Computed values

1. CuNi<sub>2</sub>Zr (I4/mmm, No. 139): SevenNet-0 (machine-learned potential) K<sub>0</sub> 156 GPa
2. CoLaH<sub>6</sub> (R-3m, No. 166): DFT-r2SCAN K<sub>0</sub> 75 GPa
3. AuLa (Pnma, No. 62): PET-OMat-S (machine-learned potential) K<sub>0</sub> 63 GPa
4. ZrTi3Te8 (R-3m): rVV10 K<sub>0</sub> 29 GPa
5. SnKS<sub>2</sub> (R-3m, No. 166): DFT (LDA) K<sub>0</sub> 44 GPa
6. CoPSe (P213), on the lattice of CoPS: DFT-PBEsol K<sub>0</sub> 250 GPa
7. LiOH (R3m): SevenNet-l3i5 (machine-learned potential) K<sub>0</sub> 46 GPa; vs lab value: LiOH (P4/nmm): bulk modulus 11.4 GPa (neutron powder diffraction)
8. CuPt (P2<sub>1</sub>3, No. 198): DFT-PBEsol K<sub>0</sub> 216 GPa
9. Zn<sub>2</sub>LaSbAs (P4/nmm, No. 129): DFT-PBEsol K<sub>0</sub> 70 GPa
10. Sc<sub>4</sub>Sb<sub>3</sub>Se (Cmmm, No. 65): DFT-PBEsol K<sub>0</sub> 75 GPa
11. SnW<sub>3</sub> (Pm-3n, No. 223): DFT-r2SCAN K<sub>0</sub> 260 GPa
12. GaIn<sub>3</sub>N<sub>3</sub>Sb (Amm2, No. 38): DFT-PBEsol K<sub>0</sub> 88 GPa
13. WV<sub>4</sub>Ti (F-43m, No. 216): PET-OMat-S (machine-learned potential) K<sub>0</sub> 180 GPa
14. NbSc<sub>2</sub>SbO<sub>8</sub> (Cmmm, No. 65), same cell size and shape as Sc<sub>2</sub>BiSbO<sub>8</sub>: DFT-PBEsol K<sub>0</sub> 154 GPa
15. InPS<sub>2</sub>Se<sub>2</sub> (P1, No. 1): DFT-r2SCAN K<sub>0</sub> 20 GPa
16. HfZr2Ru4Ge2Si2 (Immm): DFT-PBEsol K<sub>0</sub> 202 GPa